With WC, we obtain for hexagonal TiNbVN3 (P-6m2, No. 187) (ordered P-6m2 structure with 14% unlike-atom pairs) a calculated band gap E_g of 0.00 eV.
Calculations on tetragonal Pb2SSe (P4/nmm, No. 129) (1.5 GPa) with PBE0@PBE yield a calculated band gap E_g of 1.37 eV. In experiments on PbS0.5Se0.5 (alloy, Fm-3m) at ambient pressure, the band gap is 0.33 eV (300 K).
Calculations on orthorhombic GeSi2O6 (C222, No. 21) ((001) biaxial strain, ε_∥ = +1%, ε_⊥ = 0) with DFT-PBE yield a calculated band gap E_g of 4.43 eV.
Calculations on Pb2ZnS3 (P3m1) with DFT-HSE06 yield a calculated band gap E_g of 1.49 eV.
With DFT-PBEsol, we obtain for Hf3N4 (I-43d) a calculated band gap E_g of 1.82 eV. As measured, Hf3N4 (cubic (c-Hf3N4), I-43d) has a band gap of 1.8 eV.
With HSEsol, we obtain for orthorhombic SrZnOTe (Cmcm, No. 63) (using the SrNiOTe cell parameters) a calculated band gap E_g of 0.00 eV.
Calculations on SnGe4STe4 (R3m) (+1.5% biaxial strain in the (11-20) plane, other dimensions held) with rev-vdW-DF2 yield a calculated band gap E_g of 0.53 eV.
With MS2, we obtain for A15 Nb3Ir a calculated band gap E_g of 0.00 eV. Measurements on it find a band gap of 0 eV (a metal, no gap).
With PBE+D3(BJ), we obtain for monoclinic GeSi2N4 (P2_1/m, No. 11) (+3% shear deformation between [010] and [100]) a calculated band gap E_g of 3.65 eV.
Calculations on rhombohedral perovskite lanthanum gallate (uniaxially strained by +1.5% along [0001]) with DFT-HSE06 yield a calculated band gap E_g of 5.02 eV. As measured, unstrained LaGaO3 (Pnma) has a band gap of 4.4 eV.
With GW (G0W0 from PBE), we obtain for cinnabar mercury telluride (1 GPa) a calculated band gap E_g of 0.87 eV. In the lab, HgTe (F-43m) at ambient pressure shows a band gap of 0 eV (a semimetal, at an unstated temperature).
Calculations on Y3AlN4 (P3m1) (on the lattice of In3AlN4) with DFT (LDA) yield a calculated band gap E_g of 2.09 eV.